At the DFT-r2SCAN level, CsNb$_{3}$S$_{6}$ (cesium niobium sulfide) (P6$_{3}$/mcm, #193) shows a volume of 26 Å³ per atom.
At the DFT-r2SCAN level, CeAgGe (cerium silver germanide) (P6$_{3}$mc, #186) shows a largest atomic moment of 1.02 μB, a magnetisation of 0.00 T and a lead of parallel spins over the best other order of -3 meV per magnetic atom. As measured, it has an ordered moment of 1.6 μB (for Ce, neutron powder diffraction).